## Fe5B2P [I4/mcm, No. 140]
DFT-PBEsol results
magnetization M: 0.96 Bohr magnetons per atom
expt.: saturation moment per atom 1 μB (tetragonal Cr5B3 type, ceramic, 5 K, SQUID magnetometry)